DFT results

formula  space group  case  functional  remark  result  experimental value
metacinnabar (HgS)  -  +1.2% [110]/[001] shear strain  DFT-r2SCAN  without LO-TO splitting  maximum zone-center phonon frequency (no LO-TO splitting) 158 cm-1  HgS (F-43m): highest zone-centre phonon = 177 cm⁻¹ (film, optical spectra)
InZn3Rh4V4  I4mm, No. 107  -  DFT-r2SCAN  -  formation energy -0.4 eV atom⁻¹  -
Ir10ReMn  C2/m, No. 12  -  DFT (LDA)  -  electronic DOS in a window of about ±0.4 eV centered on the Fermi energy 0.876 states/eV per atom; spin polarization around the Fermi energy 12.65 %; maximum site-projected spin moment 2.487 μB  -
CuCdY  I4mm, No. 107  -  DFT-HSE06  -  atomic volume 21 Å³/atom  -
SrH2SnO2BrCl  Cm, No. 8  -  evGW0@r²SCAN  -  calculated E_gap 4.8 eV  -
ZrZn2N2  P-3m1, No. 164  -  DFT-r2SCAN  -  atomic volume 13 Å³/atom  -
ordered Cd0.75Zn0.25Te0.5S0.5  Pmm2, No. 25  -  DFT-PBEsol  -  atomic volume 28 Å³/atom  -
YMgNO  P4/mmm, No. 123  -  DFT-PBEsol  doubtful  hole conductivity effective mass (directional harmonic mean) 0.305 m_e  -